First-principles data

Calculations on Sr2MgOsO6 [No. 225] ([110], [001] shear strain component = +4.5%) with GGA-PBEsol yield a magnetic moment of 0.17 μ_B/atom.

Calculations on Ca2NiO3F [P4/nmm] with r²SCAN yield a magnetic moment of 0.14 μ_B/atom.

With GGA-PBE, we obtain for Ba2LaFe3O9 [No. 164] (pressure: 2.5 GPa) a magnetic moment of 0.67 μ_B/atom.

Calculations on HfV4S5Se5 [P3m1] with vdW-DF-cx yield a magnetic moment of 0.20 μ_B/atom.

Calculations on Nd2Ir2O7 [No. 227] (+4.5% biaxial (001) strain at constant perpendicular cell length) with GGA-PBE yield a magnetic moment of 0.57 μ_B/atom.

With GGA-PBEsol, we obtain for C1b MnPtSb a magnetic moment of 1.34 μ_B/atom. Experimentally, it has a net moment of 1.37 μB/atom (at 2 K, by SQUID magnetometry, on a single crystal).

Calculations on CrVO4-type PVO4 [No. 63] with GGA-PBEsol yield a magnetic moment of 0.33 μ_B/atom.

Calculations on NiI2 [C2/m] (-1.6% uniaxial strain along [100]) with rVV10 yield a magnetic moment of 0.00 μ_B/atom.

With GGA-PBE, we obtain for NiCoAl2 [No. 123] (same cell size and shape as RuCoAl2) a magnetic moment of 0.16 μ_B/atom.

Calculations on Ti3Se4 [No. 12] ([001], [010] shear strain component = +1.5%) with vdW-DF-cx yield a magnetic moment of 0.13 μ_B/atom.

Calculations on CdCuO2 [No. 160] with r²SCAN yield a magnetic moment of 0.25 μ_B/atom.

With GGA-PBE, we obtain for YNiGaAl2 [Pnma] a magnetic moment of 0.00 μ_B/atom.

Calculations on Mg3MnO4 [No. 221] (+2% biaxial (001) strain at constant perpendicular cell length) with GGA-PBEsol yield a magnetic moment of 0.00 μ_B/atom.

Calculations on L12 Fe3Ga [Pm-3m] with GGA-PBE yield a magnetic moment of 1.75 μ_B/atom.

With DFT-LDA, we obtain for CrMnP2S6 [No. 5] a magnetic moment of 0.70 μ_B/atom.

With GGA-PBE, we obtain for PdNi [No. 187] ((10-10) in-plane biaxial strain of +1.5%) a magnetic moment of 0.56 μ_B/atom.